Calculated properties

Crystal & Symmetry & Case & expt. & Functional & Remark & Result \\
\hline
double perovskite Ba$_{2}$MgWO$_{6}$ & Fm$\bar{3}$m & -0.8% equibiaxial strain in (001) & - & HSE06@PBE & - & calculated direct gap E$_{g}$,dir 4.743 eV \\
HfPtSi & F$\bar{4}$3m & +2% [001] uniaxial strain & unstrained HfPtSi (Pnma): volume 15.91 Å³/atom (diffraction) & LAK & - & volume per atom 19 Å^3/atom \\
GaAl$_{2}$BN$_{4}$ & P$\bar{6}$m2 & - & - & HSE06+D3(BJ) & - & calculated bandgap 3.0 eV \\
Sb$_{2}$AlFeO$_{6}$ & Pmm2 & in the unit cell of Sb$_{2}$RuFeO$_{6}$ & - & PBE & - & largest single-site spin moment (m$_{max}$) 4.138 μB \\
Sr$_{2}$PtTeO$_{6}$ & I4/m & - & - & PET-MAD-S 1.6 (machine-learned potential) & - & volume per atom 14 Å^3/atom \\
rutile TaO$_{2}$ & P4$_{2}$/mnm & - & TaO2 (I41/a): volume 11.31 Å³/atom (diffraction) & PBEsol & - & volume per atom 12 Å^3/atom \\
V$_{3}$Mn$_{3}$Sn$_{2}$ & Pm & +2% axial strain along [010] at fixed cross-section & - & LDA & - & net spin moment 0.4 μB/atom \\
InGaSe2 & R3m & - & - & PET-OMAD-S+D3(BJ) (machine-learned potential) & - & compression modulus 35 GPa \\
PdNi3Ge4 & Pm & - & - & SevenNet-0 (machine-learned potential) & without LO-TO splitting & highest phonon wavenumber at q = 0 (without LO–TO splitting) 253 cm-1 \\
Co$_{5}$Cu & P$\bar{6}$2m & +2.4% [1$\bar{1}$00] uniaxial strain & - & PBEsol & - & density of electronic states g(E) within roughly 0.2 eV on either side of the Fermi level 0.747 states/eV per atom; near-E$_{F}$ spin polarization -59.20 %; largest single-site spin moment (m$_{max}$) 1.697 μB; strain-induced change in total energy 4.675 meV per atom \\
NbVP$_{2}$ & Imm2 & -3% equibiaxial strain in (001) & - & PBE & - & longest V–X distance (X = first-shell neighbor) 2.407 Å; strain component in the direction normal to (001) 3.157 % \\
cubic SrSnO$_{3}$ & Pm$\bar{3}$m & +2% [001] uniaxial strain & - & PET-MAD-S 1.6+D3(BJ) (machine-learned potential) & - & strain-induced change in total energy 4.640 meV per atom; uniaxial stress σ (positive in tension) 5.430 GPa \\
ScCu2InO4 & C2/m & -2.25% biaxial strain in the (001) plane & - & B3LYP+D3(BJ)-ATM & - & calculated bandgap 3.0 eV \\
MgCdZn$_{2}$S$_{4}$ & Amm2 & - & - & WC & - & m$_{e}$* 0.17 m0 \\
NaGdO$_{2}$ & I4$_{1}$/amd & +1% equibiaxial strain in (001) & unstrained NaGdO2 (I41/amd): volume 14.28 Å³/atom (diffraction) & PBE & - & volume per atom 15 Å^3/atom \\
CdSnO$_{2}$ & P2$_{1}$/m & - & - & LDA & - & E$_{f}$ -1.3 eV atom⁻¹ \\
TaSbO$_{5}$ & Pm & - & - & PET-MAD-S 1.6+D3(BJ) (machine-learned potential) & without LO-TO splitting & highest phonon wavenumber at q = 0 (without LO–TO splitting) 894 cm-1 \\
TaNbCN & P3m1 & - & - & PBE & - & lattice parameter a 3.267 Å; length of lattice vector c 5.898 Å; crystal density 9.134 g/cm3; average nearest-neighbour interatomic distance 2.043 Å; shortest C nearest-neighbour distance 2.040 Å; longest C–X distance (X = first-shell neighbor) 2.091 Å \\
Tl$_{2}$CO$_{3}$ & C2/m & - & - & SevenNet-0 (machine-learned potential) & doubtful: it relaxed to a cell whose proportions differ from the given one's by over 8% & volume per atom 19 Å^3/atom \\
VCo$_{2}$NiSi$_{2}$ & P2$_{1}$/m & -0.5% [001] uniaxial strain & - & PET-OMat-S (machine-learned potential) & - & strain-induced change in total energy 0.212 meV per atom; uniaxial stress σ (positive in tension) -1.145 GPa \\
BaSrTi$_{2}$O$_{6}$ & R3m & - & Ba0.5Sr0.5TiO3 (alloy, Pm-3m): electronic permittivity 5.37 (298 K, square of refractive index, film deposited at 0% OMR, refractive index squared), refractive index 2.37 (film, at 600 nm, 298 K) & PBEsol & - & lowest optical phonon frequency at Γ (imaginary shown as negative) 84.04 cm-1; average high-frequency dielectric constant 6.199; n$_{avg}$ (long-wavelength limit, mean over directions) 2.490; optical birefringence (extraordinary minus ordinary) -0.048 \\
MgCd$_{7}$S$_{6}$Se$_{2}$ & P3m1 & - & - & PBEsol & - & hole eff. mass (directional harmonic avg.) 0.344 m0 \\
TiVSi$_{4}$ & Amm2 & - & - & r2SCAN & - & density of electronic states g(E) within roughly 0.2 eV on either side of the Fermi level 0.423 states/eV per atom \\
SnPtS$_{4}$ & - & freestanding sheet, uniaxial strain ε$_{xx}$ = +1%, x ∥ shortest lattice vector & - & r2SCAN & - & conduction band minimum below the vacuum level 5.0 eV \\